Calculated properties

At the DFT (PBEsol) level, ZnTiF6 (Fm-3m) (-3% (001) biaxial strain) shows a calculated direct band gap of 4.142 eV.
At the GW (G₀W₀@r2SCAN) level, Cs2RuO2Cl4 (I4/mmm) shows a calculated direct band gap of 4.342 eV.
In the lab, CsIO3 (R3m) shows a band gap of 4.2 eV (powder). According to hybrid DFT (HSE06), CsIO3 (R3m) has a calculated direct band gap of 4.547 eV.
Measurements on Hf3N4 (I-43d) find a band gap of 1.8 eV (at an unstated temperature, by x-ray absorption and emission). At the HSEsol level, Hf3N4 (R-3m) shows a calculated direct band gap of 2.444 eV.